Simulation summary

According to r²SCAN, scheelite scandium orthovanadate has a high-frequency relative permittivity of 5.53, an ionic dielectric constant ε_ion of 16.2, an optical index n of 2.35, a birefringence Δn of 0.166, a below-gap reflectance of 0.163 and an α_el of 8.97 Å³ per formula unit. At the HSE level, Li7TaO6 (R3, rhombohedral) shows a high-frequency relative permittivity of 3.13, an optical index n of 1.77, a birefringence Δn of 0.037, a below-gap reflectance of 0.077 and an α_el of 12.7 Å³ per formula unit. According to r²SCAN, RbBe2P3O10 (C2/c, monoclinic) has a high-frequency relative permittivity of 2.30, an ionic dielectric constant ε_ion of 2.87, an optical index n of 1.52, a birefringence Δn of 0.020, a below-gap reflectance of 0.042 and an α_el of 15.3 Å³ per formula unit. At the HSE level, Sr2Bi2O5 (P21/m) shows a high-frequency relative permittivity of 3.94, an optical index n of 1.98, a birefringence Δn of 0.155, a below-gap reflectance of 0.109 and an α_el of 20.2 Å³ per formula unit. According to r²SCAN, Ruddlesden–Popper NaNdTiO4 (P4/nmm, tetragonal) has a high-frequency relative permittivity of 4.18, an ionic dielectric constant ε_ion of 18.7, an optical index n of 2.04, a birefringence Δn of 0.096, a below-gap reflectance of 0.118 and an α_el of 11.1 Å³ per formula unit. At the HSE level, silver gallium disulfide (Pna2_1, orthorhombic) shows a high-frequency relative permittivity of 5.67, an optical index n of 2.38, a birefringence Δn of 0.048, a below-gap reflectance of 0.167 and an α_el of 12.6 Å³ per formula unit. Experiment gives AgGaS2 (I-42d) an electronic permittivity of 5.7 (optical reflectivity) and a size of the birefringence of 0.054 (ne < no). Experiment gives AgGaS2 (chalcopyrite, I-42d) a refractive index of 2.32. According to r²SCAN and r²SCAN+rVV10, K3Au3Sb2 (R-3m) has a high-frequency relative permittivity of 9.83, an ionic dielectric constant ε_ion of 5.58, an optical index n of 3.14, a birefringence Δn of 0.368, a below-gap reflectance of 0.267 and an α_el of 42.0 Å³ per formula unit. According to r²SCAN+U and HSE06, Sr3Mn2O6 (R-3c, rhombohedral) has a high-frequency relative permittivity of 4.20, an ionic dielectric constant ε_ion of 9.52, an optical index n of 2.05, a birefringence Δn of 0.152, a below-gap reflectance of 0.118 and an α_el of 18.0 Å³ per formula unit. According to r²SCAN, Ge3Si13 (P1, triclinic) has a high-frequency relative permittivity of 12.2, an ionic dielectric constant ε_ion of 0.01, an optical index n of 3.49, a birefringence Δn of 0.003, a below-gap reflectance of 0.308 and an α_el of 62.0 Å³ per formula unit. At the HSE level, NaBr·2H2O (P21/c) shows a high-frequency relative permittivity of 2.32, an optical index n of 1.52, a birefringence Δn of 0.019, a below-gap reflectance of 0.043 and an α_el of 7.36 Å³ per formula unit. When NaBr·2H2O (P21/c) is measured, the refractive index is 1.5252 (at 589 nm, greatest principal value). According to HSE, cubic rubidium lead trifluoride has a high-frequency relative permittivity of 2.57, an optical index n of 1.60, a birefringence Δn of 0.000, a below-gap reflectance of 0.054 and an α_el of 9.06 Å³ per formula unit. According to HSE, Ni(VO)2(PO4)2·4H2O (I4/m, tetragonal) has a high-frequency relative permittivity of 2.82, an optical index n of 1.68, a birefringence Δn of 0.004, a below-gap reflectance of 0.064 and an α_el of 23.3 Å³ per formula unit. At the HSE level, NaCrGe2O6 pyroxene shows a high-frequency relative permittivity of 3.41, an optical index n of 1.85, a birefringence Δn of 0.029, a below-gap reflectance of 0.089 and an α_el of 12.2 Å³ per formula unit. According to r²SCAN and r²SCAN+rVV10, Mg2In2Te5 (P-3m1, trigonal) has a high-frequency relative permittivity of 8.05, an ionic dielectric constant ε_ion of 7.09, an optical index n of 2.84, a birefringence Δn of 0.169, a below-gap reflectance of 0.229 and an α_el of 48.6 Å³ per formula unit. At the r²SCAN and r²SCAN+rVV10 level, Ba2S3 (I4_1md, tetragonal) shows a high-frequency relative permittivity of 4.90, an ionic dielectric constant ε_ion of 7.92, an optical index n of 2.21, a birefringence Δn of 0.058, a below-gap reflectance of 0.142 and an α_el of 19.2 Å³ per formula unit. According to HSE, Ba6N2Te3 (R-3c, rhombohedral) has a high-frequency relative permittivity of 5.92, an optical index n of 2.43, a birefringence Δn of 0.002, a below-gap reflectance of 0.174 and an α_el of 55.1 Å³ per formula unit. According to r²SCAN, La2Mo3O12 (C2/c) has a high-frequency relative permittivity of 3.83, an ionic dielectric constant ε_ion of 8.18, an optical index n of 1.96, a birefringence Δn of 0.015, a below-gap reflectance of 0.105 and an α_el of 29.9 Å³ per formula unit. According to r²SCAN, NaCaP3O9 (P-1, triclinic) has a high-frequency relative permittivity of 2.49, an ionic dielectric constant ε_ion of 3.61, an optical index n of 1.58, a birefringence Δn of 0.029, a below-gap reflectance of 0.050 and an α_el of 13.8 Å³ per formula unit. According to HSE, MgCdO2 (I-42d, tetragonal) has a high-frequency relative permittivity of 3.53, an optical index n of 1.88, a birefringence Δn of 0.003, a below-gap reflectance of 0.093 and an α_el of 6.04 Å³ per formula unit. At the r²SCAN+U and HSE06 level, nickel(II) chromate (Cmcm, orthorhombic) shows a high-frequency relative permittivity of 4.51, an ionic dielectric constant ε_ion of 2.93, an optical index n of 2.12, a birefringence Δn of 0.191, a below-gap reflectance of 0.129 and an α_el of 8.91 Å³ per formula unit. At the HSE level, K2Co(H2P2O7)2·2H2O (P-1, triclinic) shows a high-frequency relative permittivity of 2.27, an optical index n of 1.51, a birefringence Δn of 0.036, a below-gap reflectance of 0.041 and an α_el of 25.3 Å³ per formula unit. At the r²SCAN+U and HSE06 level, cubic perovskite lanthanum orthochromite shows a high-frequency relative permittivity of 5.16, an ionic dielectric constant ε_ion of 56.5, an optical index n of 2.27, a birefringence Δn of 0.000, a below-gap reflectance of 0.151 and an α_el of 8.07 Å³ per formula unit. According to r²SCAN and r²SCAN+rVV10, germanium ditelluride (I-42d, tetragonal) has a high-frequency relative permittivity of 10.9, an ionic dielectric constant ε_ion of 4.04, an optical index n of 3.30, a birefringence Δn of 0.133, a below-gap reflectance of 0.286 and an α_el of 18.6 Å³ per formula unit. According to HSE, NbS4 (C2/c) has a high-frequency relative permittivity of 6.63, an optical index n of 2.57, a birefringence Δn of 1.044, a below-gap reflectance of 0.194 and an α_el of 17.5 Å³ per formula unit.